| Crystal | Symmetry | Case | Theory | Remark | Result | expt. |
|---|---|---|---|---|---|---|
| In$_{2}$Al$_{3}$NAs$_{4}$ | #44 | - | MACE-MPA-0 (machine-learned potential) | - | Voigt–Reuss–Hill shear modulus 28.02 GPa; aggregate Young's modulus Y (VRH) 74.29 GPa; maximum phonon frequency at Γ (simulation cell) 475.3 1/cm; ΔH$_{mix}$ relative to In$_{5}$NAs$_{4}$ (Imm2) and Al$_{5}$NAs$_{4}$ (Imm2) 61.18 meV atom⁻¹; isotropic Poisson ratio (VRH) 0.326; estimated Vickers hardness (empirical correlation) 4.231 GPa | - |
| Pd$_{3}$Pt$_{6}$ScY$_{2}$ | #12 | (010) biaxial strain, ε = +1.5% | r2SCAN meta-GGA | - | cell volume per atom 17.0 A^3/atom | - |
| Al$_{8}$Pt$_{3}$Cu | #221 | - | GGA-PBEsol | - | softest optical mode frequency at q = 0 (negative if unstable) 103.3 1/cm | - |
| Bi2O3 | R-3c | - | DFT-LDA | - | cell volume per atom 15.4 A^3/atom | Bi2O3 (P-421c): volume 16.91 Å³/atom (diffraction) |
| Ga$_{2}$S$_{2}$Te | #9 | +3% strain applied along the [100] axis | HSE06 hybrid DFT | - | cell volume per atom 26.9 A^3/atom | - |
| LaBaS$_{2}$F | #129 | (100) biaxial strain, ε = -0.5% | revPBE0 | without LO-TO splitting | ω$_{max}$(Γ) 376 1/cm | - |
| ZrCa$_{6}$Se$_{8}$ | #225 | (001) biaxial strain, ε = -2.25% | PET-MAD-S 1.6 (machine-learned potential) | - | softest optical mode frequency at q = 0 (negative if unstable) 57.23 1/cm | - |
| NiCu3 | Pmmm | - | HSE06 hybrid DFT | - | cell volume per atom 11.5 A^3/atom | - |
| LaIrPoO6 | P312 | - | HSE06 hybrid DFT | - | E$_{f}$ -1.54 eV atom⁻¹ | - |
| Hf3TaAs | Pm-3m | - | MACE-MPA-0 (machine-learned potential) | - | softest optical mode frequency at q = 0 (negative if unstable) -99.15 1/cm | - |
| GaTiIr$_{2}$ | #225 | - | MS0 | - | cell volume per atom 14.2 A^3/atom | - |
| Ca2Zn2SiGe | P-6m2 | - | HSE06 hybrid DFT | - | softest optical mode frequency at q = 0 (negative if unstable) 77.10 1/cm | - |